Formula, Symmetry, Case, measured, Functional, V/N [Å³/atom]
tungsten carbide WC, "P63mc, no. 186", "biaxial ε∥ = +3.6%, (0001) plane", unstrained WC (P-6m2): volume 10.38 Å³/atom (diffraction), DFT-PBE, 12.7
Na2SeO, P-6m2, at 5 GPa, -, DFT-PBE, 17.2
aluminum indium nitride Al2InN3, "P-3m1, no. 164", "biaxial ε∥ = -2%, (0001) plane", -, PET-OMat-S (machine-learned potential), 9.6
SnHgSTe, "R3m, no. 160", -, -, DFT-PBE, 36.8
rocksalt CsF, "Fm-3m, no. 225", under an applied pressure of 3 GPa, CsF (Fm-3m) at ambient pressure: volume 27.11 Å³/atom (diffraction), DFT (LDA), 23.1
Zn5S4Se, I-4m2, -, -, DFT-PBEsol, 19.8
simple cubic Sb, -, -, volume 31.55 Å³/atom (diffraction), DFT (LDA), 28.4
lead indium niobium oxide Pb2InNbO6, "Amm2, no. 38", "biaxial ε∥ = -1%, (100) plane", -, DFT-PBE, 14.9
Sr2CuSbO6, "Fm-3m, no. 225", uniaxially strained by +2% along [001], -, DFT-PBEsol, 12.3
NiAs-type NiS, -, "biaxial ε∥ = +1.2%, (0001) plane", "unstrained NiS (P63/mmc): volume 13.71 Å³/atom (300 K, diffraction)", DFT-PBE, 13.6
copper indium aluminum oxide Cu3In2AlO6, "C2/m, no. 12", -, -, MACE-MPA-0 (machine-learned potential), 13.0
ZnIn2Se2Te2, "C2, no. 5", -, -, DFT-PBE, 32.2
GaAlP2, Pmc21, +1.2% uniaxial strain along [001], -, SevenNet-l3i5 (machine-learned potential), 21.0
manganese cobalt sulfide MnCoS, "F-43m, no. 216", -, -, DFT-PBEsol, 12.7
zirconium titanium niobium nitride ZrTiNbN3, "I4mm, no. 107", "biaxial ε∥ = -1%, (001) plane", -, DFT-PBE, 10.8
praseodymium dysprosium cobalt sulfide PrDy3CoS7, "Cm, no. 8", -, -, DFT-PBE, 22.4
Ge3Si, "P21/m, no. 11", -, -, DFT-PBEsol, 22.1
Ga4TeSeS2, "Fmm2, no. 42", uniaxially strained by -0.5% along [001], -, DFT-PBEsol, 22.5
zirconium tantalum niobium nitride ZrTaNb4N6, "C2/m, no. 12", -, -, DFT-r2SCAN, 11.0
palladium germanide Pd2Ge, "P63/mmc, no. 194", -, -, AM05, 14.6
Sn3STe2, "P-3m1, no. 164", -, -, WC, 29.0
W4Se7Te, "Pm, no. 6", "biaxial ε∥ = -0.8%, (001) plane", -, PET-OMat-S+D3(BJ) (machine-learned potential), 20.4
zirconium nickel telluride Zr6NiTe2, "P-62m, no. 189", "biaxial ε∥ = -2.4%, (10-10) plane", -, rSCAN, 20.6
Mg2Cd2SSeTe2, "Pmm2, no. 25", "biaxial ε∥ = -0.5%, (001) plane", -, PET-OMat-S (machine-learned potential), 30.5
cadmium chloride CdCl2, "R-3m, no. 166", -, volume 24.94 Å³/atom (diffraction), PET-OMat-S+D3(BJ) (machine-learned potential), 25.2
Sn3GeSi2N8, Pm, +2% biaxial strain in the (100) plane, -, DFT-PBE, 14.2
K2LiOs2O6, R-3, -2.4% uniaxial strain along [0001], -, DFT-PBE, 14.1
calcium iron nitride Ca3FeN3, "P63/m, no. 176", "biaxial ε∥ = +0.5%, (0001) plane", -, DFT-PBEsol, 15.5
gallium aluminum arsenide Ga4Al3As7, "R3m, no. 160", -, -, PET-MAD-S 1.6 (machine-learned potential), 22.9
KZn2BO3Cl2, R32, -1.6% biaxial strain in the (0001) plane, -, PET-OMat-S (machine-learned potential), 21.4
Pb3Ge3WO12, "R3, no. 146", "biaxial ε∥ = -1%, (0001) plane", -, DFT-PBEsol, 16.9
Au-In compound Au3In2, "P-3m1, no. 164", -, -, PET-OMat-S (machine-learned potential), 22.0